Computed values

Task: estimate the revPBE result for TiCoNiSi₆ (P3m1) (external pressure of 5 GPa).
Answer: computed bandgap energy 0.0 eV

Task: estimate the mBJ result for spinel nickel germanate.
Answer: computed bandgap energy 3.4 eV

Q: What does r2SCAN meta-GGA give for aluminum selenide (P6₁)?
A: The computed bandgap energy is 2.7 eV.
In the lab, Al2Se3 (α) shows a band gap of 3.1 eV.

Task: estimate the DFT-LDA result for ScVCl₆ (P3̄1m).
Answer: computed bandgap energy 0.0 eV

Q: What does HSE06@PBE give for rock-salt AgCl (Fm-3m) (+1.5% uniaxial strain along [110], other dimensions held)?
A: The computed bandgap energy is 2.3 eV.
When unstrained AgCl (Fm-3m) is measured, the band gap is 3.2 eV (298 K).

Q: What does PBE0@PBE give for Zn4SnSiO8 (I-4)?
A: The computed bandgap energy is 4.4 eV.

Task: estimate the HSE06@PBE result for HfZrC₂O₈ (I4̄m2).
Answer: computed bandgap energy 6.5 eV

Q: What does HSE06@PBE give for GaAlO3 (R3c) (+1% biaxial strain in the (0001) plane, other dimensions held)?
A: The computed bandgap energy is 5.7 eV.
When GaAlO3 (alloy, R-3c) is measured, the band gap is 6.45 eV (film, XPS energy-loss onset).

Q: What does PBE0 give for strontium titanate (R3m)?
A: The computed bandgap energy is 4.1 eV.
Measurements on SrTiO3 (perovskite) find a band gap of 3.2 eV (indirect, approximate).

Task: estimate the DFT (PBE) result for MgSiSb₂ (Pna2₁).
Answer: computed bandgap energy 0.8 eV

Task: estimate the DFT (PBEsol) result for YScSi₂O₇ (C2) (+3.6% biaxial strain in (001), no Poisson relaxation).
Answer: computed bandgap energy 4.3 eV

Task: estimate the TPSS result for Sn₂CSi (R3m).
Answer: computed bandgap energy 0.0 eV

Task: estimate the DFT-LDA result for molybdenum trioxide (Cmcm) ([001] axis strained uniaxially by +2.4%).
Answer: computed bandgap energy 0.0 eV
Experiment gives unstrained MoO3 (orthorhombic alpha-MoO3, Pnma) a band gap of 3.2 eV.

Q: What does GW (G₀W₀@PBE) give for rocksalt lead telluride?
A: The computed bandgap energy is 1.0 eV.
In experiments on it, the band gap is 0.3 eV (298 K).

Q: What does HSE03 give for In₃AlPAs₃ (P3m1)?
A: The computed bandgap energy is 0.9 eV.

Q: What does rev-vdW-DF2 give for alpha-lead(II) oxide (biaxial ε∥ = +2.25%, (001) plane)?
A: The computed bandgap energy is 1.4 eV.
Experimentally, unstrained PbO (litharge (α, tetragonal), P4/nmm) has a band gap of 1.9 eV.

Task: estimate the HSE06@PBE result for MgZn3O4 (Cm) (+0.5% uniaxial strain along [001]).
Answer: computed bandgap energy 3.1 eV
Experiment gives MgZn3O4 (alloy, P63mc) a band gap of 3.83 eV (film, optical absorption).

Task: estimate the r2SCAN meta-GGA result for a two-dimensional (2D) nanosheet of ordered TiS₁.₅Se₀.₅.
Answer: computed bandgap energy 0.0 eV

Task: estimate the HSE06@PBE result for Li₈HfO₆ (R3̄) (biaxial ε∥ = +1.2%, (0001) plane).
Answer: computed bandgap energy 7.3 eV

Q: What does PBE0 give for InS (P63/mmc)?
A: The computed bandgap energy is 2.2 eV.
As measured, InS (Pnnm) has a band gap of 1.9 eV (single crystal, 300 K, optical measurements).

Task: estimate the HSE06 hybrid DFT result for demicheleite-(Cl) (bismuth sulfochloride) (Pnma) (external pressure of 6 GPa).
Answer: computed bandgap energy 2.3 eV
Measurements on BiSCl (Pnma) at ambient pressure find a band gap of 1.89 eV (experimental value quoted from Springer Materials).

Q: What does r2SCAN meta-GGA give for AlGa₂P₂As (Imm2)?
A: The computed bandgap energy is 1.9 eV.

Task: estimate the PBE0@PBE result for wurtzite magnesium telluride (P6₃mc) (biaxial ε∥ = +2%, (0001) plane).
Answer: computed bandgap energy 3.6 eV
When unstrained MgTe (β, wurtzite, P63mc) is measured, the band gap is 3.49 eV (direct).

Q: What does DFT (PBEsol) give for a two-dimensional (2D) nanosheet of tin monoxide?
A: The computed bandgap energy is 3.0 eV.

Q: What does MS2 give for magnesium oxide?
A: The computed bandgap energy is 4.9 eV.
In experiments on it, the band gap is 7.8 eV (direct).

Q: What does RPBE give for a two-dimensional (2D) nanosheet of MnBi₂Te₄ (under an in-plane biaxial strain of +2%)?
A: The computed bandgap energy is 0.6 eV.

Task: estimate the DFT (PBEsol) result for ordered Ta₀.₂₅Nb₀.₇₅Co₂ (R3m) ([0001] axis strained uniaxially by +1.6%).
Answer: computed bandgap energy 0.0 eV

Q: What does DFT-LDA give for GeSi₄C₄Sn (P3m1) (biaxial ε∥ = -0.8%, (112̄0) plane)?
A: The computed bandgap energy is 0.0 eV.

Q: What does DFT (PBE) give for YNiBi (F4̄3m) (in the YPdBi lattice)?
A: The computed bandgap energy is 0.0 eV.

Task: estimate the r2SCAN meta-GGA result for Ga3AlN4 (Pm).
Answer: computed bandgap energy 2.9 eV
As measured, Al0.25Ga0.75N (alloy, amorphous) has an optical gap of 4.1 eV (film, from transmission cutoff near 300 nm, UV-visible transmission).

Task: estimate the HSE06@PBE result for ordered Ge₀.₂₅Si₀.₇₅O₂ (Cmmm) (biaxial ε∥ = +3%, (001) plane).
Answer: computed bandgap energy 5.6 eV

Q: What does r2SCAN meta-GGA give for Pb₃Ga₅ (C222) (in the Pb₃Sn₅ lattice)?
A: The computed bandgap energy is 0.0 eV.